GeSO (Cm) by MACE-MPA-0 (machine-learned potential) (remark: doubtful: it includes the strain energy of another functional's geometry) => ΔEf -0.85 eV/atom
F₂O₆P₂Te (P-3), +1% biaxial strain in the (0001) plane by HSE06+D3 (remark: without LO-TO splitting) => highest phonon wavenumber at q = 0 (without LO–TO splitting) 1089 cm⁻¹
beta-Ti3Au (Pm-3n) by DFT (PBEsol) => λe-ph 0.393, electronic mean free path at T = 300 K 3.871 nm
GaNbO₄ (gallium niobate) (C2/m) by r2SCAN meta-GGA => static dielectric constant ε0 15.1
Bi₄P₂S₃ (P-3m1) by DFT-LDA => ΔEf -0.15 eV/atom
GeSe₂ (germanium diselenide) (P4₁2₁2) by r2SCAN50+SOC => computed lowest direct bandgap 4.968 eV; vs measured: GeSe2 (P21/c): band gap = 2.5 eV (crystalline)
CoLa₂MnSi₆ (Amm2) by r2SCAN meta-GGA => V/N 17.1 Å3/atom
Au₄Ti (I4/m), +0.75% uniaxial strain along [100] by DFT (PBEsol) => lowest zone-center optical phonon frequency (negative if imaginary) 71.56 cm⁻¹
AgAlSe₂ (silver aluminium selenide) (P4₂/m) by HLE16 => computed lowest direct bandgap 3.706 eV; vs measured: AgAlSe2 (I-42d): band gap = 2.7 eV (powder, diffuse reflectance)
Ti3C2N (I4/mmm) by SevenNet-l3i5 (machine-learned potential) (remark: without LO-TO splitting) => highest phonon wavenumber at q = 0 (without LO–TO splitting) 689 cm⁻¹
InS₃Sb (C2/m) by r2SCAN+D4 (remark: doubtful: it includes the strain energy of another functional's geometry) => ΔEf -0.51 eV/atom
In₃O₄V (Imm2) by r2SCAN meta-GGA => V/N 18.6 Å3/atom